DFT results

Q: What does DFT-r2SCAN give for orthorhombic diantimony triselenide in Pnma?
A: The longitudinal wave velocity vl is 2.43 km s⁻¹, the transverse sound velocity is 1.37 km s⁻¹ and the Debye temperature TD is 137 K.
In experiments on Sb2Se3 (Pnma), the Debye temperature is 240 K (80 K).

Q: What does optB88-vdW give for AlB2-type MnB2 in P6/mmm?
A: The longitudinal wave velocity vl is 8.89 km s⁻¹, the transverse sound velocity is 5.33 km s⁻¹ and the Debye temperature TD is 875 K.
In the lab, MnB2 (P6/mmm) shows a Debye temperature of 630 K (calorimetric, low-temperature heat capacity).

Q: What does optB86b-vdW give for galena (PbS) in Fm-3m?
A: The longitudinal wave velocity vl is 3.65 km s⁻¹, the transverse sound velocity is 2.06 km s⁻¹ and the Debye temperature TD is 220 K.
Measurements on it find a longitudinal speed of sound of 3.649 km/s (295 K, Voigt-Reuss-Hill average of measured elastic constants), a transverse speed of sound of 1910 m/s (NaCl type) and a Debye temperature of 229 K (rock salt, 300 K).

Task: estimate the r2SCAN+D4 result for wurtzite ZnO in P63mc.
Answer: longitudinal wave velocity vl 6.00 km s⁻¹, transverse sound velocity 2.67 km s⁻¹ and Debye temperature TD 394 K
Measurements on it find a longitudinal speed of sound of 5.96 km/s (Voigt-Reuss-Hill average of measured elastic constants), a transverse speed of sound of 2.84 km/s (Voigt-Reuss-Hill average of measured elastic constants) and a Debye temperature of 400 K (wurtzite, 300 K).

Q: What does rev-vdW-DF2 give for scheelite lithium yttrium tetrafluoride?
A: The longitudinal wave velocity vl is 5.66 km s⁻¹, the transverse sound velocity is 2.88 km s⁻¹ and the Debye temperature TD is 415 K.

Q: What does optB86b-vdW give for hcp Sc in P63/mmc?
A: The longitudinal wave velocity vl is 5.71 km s⁻¹, the transverse sound velocity is 3.28 km s⁻¹ and the Debye temperature TD is 376 K.
In the lab, it shows a longitudinal speed of sound of 5.57 km/s (polycrystal, transducer transit time), a transverse speed of sound of 3.07 km/s and a Debye temperature of 359 K (hex, low-temperature value).

Q: What does BLYP give for LaNi₁₂B₆ in Cmc2₁?
A: The longitudinal wave velocity vl is 6.00 km s⁻¹, the transverse sound velocity is 3.20 km s⁻¹ and the Debye temperature TD is 479 K.

Task: estimate the PBE+D3 result for monoclinic Cu2GeS3 in Cc.
Answer: longitudinal wave velocity vl 5.31 km s⁻¹, transverse sound velocity 2.75 km s⁻¹ and Debye temperature TD 345 K
Experiment gives it a longitudinal speed of sound of 5.66 km/s (298 K, ultrasonic) and a Debye temperature of 254 K (300 K).